Q: What does MS2 give for GaAlCdTe<sub>4</sub> (space group #82)?
A: The V/N is 32.2 Å3/atom.

Task: estimate the PET-MAD-S 1.6 (machine-learned potential) result for Cd<sub>2</sub>ZnF<sub>2</sub>Br<sub>4</sub> (space group #139).
Answer: V/N 29.8 Å3/atom

Q: What does PET-MAD-S 1.6 (machine-learned potential) give for ordered Rb0.5K0.5Ba3 (space group P-6m2, no. 187)?
A: The V/N is 69.3 Å3/atom.

Q: What does MACE-MPA-0+D3(BJ) (machine-learned potential) give for rock-salt YN (space group #225)?
A: The V/N is 14.5 Å3/atom.
Measurements on it find a volume of 14.65 Å³/atom (diffraction).

Task: estimate the PBE+D4 result for AgI-IV.
Answer: V/N 30.0 Å3/atom
In the lab, AgI (P6mm) shows a volume of 34.45 Å³/atom (diffraction).

Task: estimate the PBE+D3(BJ) result for Al<sub>2</sub>Ga<sub>3</sub>As<sub>4</sub>P (space group #8).
Answer: V/N 22.5 Å3/atom

Task: estimate the PET-OMAD-S (machine-learned potential) result for TiHfGe<sub>2</sub>Si<sub>2</sub> (space group #5).
Answer: V/N 15.7 Å3/atom

Task: estimate the PBE+D3(BJ) result for Sn<sub>5</sub>S<sub>7</sub>Se<sub>3</sub> (space group #8).
Answer: V/N 23.5 Å3/atom

Task: estimate the PW91 result for α-Sn (space group #227).
Answer: V/N 37.2 Å3/atom
In experiments on Sn (Fd-3m), the volume is 34.19 Å³/atom (diffraction).

Task: estimate the r2SCAN+D3(BJ)-ATM result for Hg<sub>3</sub>S<sub>2</sub>Se (space group #8).
Answer: V/N 26.8 Å3/atom

Q: What does PET-OMat-S (machine-learned potential) give for CrTiC<sub>2</sub> (space group #166)?
A: The V/N is 9.3 Å3/atom.

Task: estimate the DFT (PBE) result for beta-MnO<sub>2</sub> (remark: not the ground state).
Answer: V/N 9.5 Å3/atom
Experiment gives it a volume of 9.24 Å³/atom (diffraction).